Calculated properties

Ca<sub>2</sub>InPN<sub>4</sub> [Pmn2<sub>1</sub>] / MACE-MPA-0 (machine-learned potential) / wavenumber of the lowest-lying optical phonon at the Brillouin zone centre (negative if imaginary) 74.36 cm^-1
Zr<sub>2</sub>NbIn [P4/mmm] / MACE-MPA-0 (machine-learned potential) / K<sub>0</sub> 101 GPa
CsCl-type CoGa, ε<sub>biax</sub> = +3% in the (111) plane / DFT-LDA / average volume per atom 11.6 A^3/atom; vs lab value: unstrained CoGa (Pm-3m): volume 11.92 Å³/atom (diffraction)
K<sub>2</sub>LaYO<sub>4</sub> [P2/m] / r2SCAN meta-GGA / E<sub>form</sub> -2.93 eV atom⁻¹